DFT results

| compound | space group | system | functional | remark | result | lab value |
|---|---|---|---|---|---|---|
| orthorhombic CsAg2F3 | Immm | - | r2SCAN | - | lattice constant a 3.853 Å; lattice constant b 4.783 Å; lattice constant c 12.39 Å; density 5.901 g/cm³; mean distance to the nearest neighbour 2.467 Å | - |
| orthorhombic CaMgSi3 | Pmn21 | - | PET-OMAD-S (machine-learned potential) | - | volume 22.2 Å³ per atom | - |
| monoclinic BiTaO4 | Cm | - | r²SCAN+D3(BJ) | - | calculated smallest direct gap 3.832 eV | BiTaO4 (P-1): band gap = 2.77 eV (powder, UV-visible diffuse reflectance) |
| trigonal HfZr2C3 | P3m1 | (0001) in-plane biaxial strain of +0.8% | HSE06 | without LO-TO splitting | highest zone-center phonon frequency 681 cm⁻¹ | - |
| tetragonal WRu2Cu | P4/mmm | fixed WPt2Cu cell | WC | doubtful | mean Fermi velocity 3.538 10⁵ m/s | - |
| monoclinic PtAu3 | C2/m | - | HSE06 | - | density of states within about 0.2 eV of the Fermi level 0.291 states/eV per atom; mean Fermi velocity 9.750 10⁵ m/s | - |
| orthorhombic AlB2P2As | Imm2 | - | r2SCAN | - | formation energy -0.25 eV per atom | - |
| cubic Ba2HgGe | Fm-3m | - | r2SCAN | - | Poisson's ratio (Hill average) 0.234; longitudinal speed of sound in a polycrystal 2.958 km/s; transverse speed of sound in a polycrystal 1.742 km/s; elastic Debye temperature 176.9 K | - |